Calculated properties

VTeS [P2/m, No. 10] (ferromagnetic (010) planes stacked antiferromagnetically) was studied in rVV10, where its DOS within ~0.4 eV of E_F equals 0.690 states/eV per atom, its spin polarization near the Fermi level equals 14.21 %, its maximum local spin moment equals 1.058 μ_B and its energy relative to the solution obtained from ferromagnetic initial spins equals 0.00 meV per V atom.

LaRuN2 [P3_121, No. 152] was studied in r2SCAN, where its DOS within ~0.4 eV of E_F equals 0.589 states/eV per atom.

Na2Fe2OSe2 [I4/mmm] (spins up-down-up-down) was studied in r2SCAN, where its DOS within ~0.4 eV of E_F equals 0.299 states/eV per atom, its maximum local spin moment equals 3.504 μ_B and its total energy with respect to the ferromagnetically initialised state equals -7.210 meV per Fe atom. Experimentally, Na2Fe2OSe2 (I4/mmm) has an ordered moment of 3 μB (powder, for Fe, 57Fe Mössbauer hyperfine field extrapolated to 0 K).

Ta2MoWSi2C6 [Cm] (+1.2% biaxial strain in the (001) plane) was studied in vdW-DF-cx, where its DOS within ~0.4 eV of E_F equals 0.426 states/eV per atom.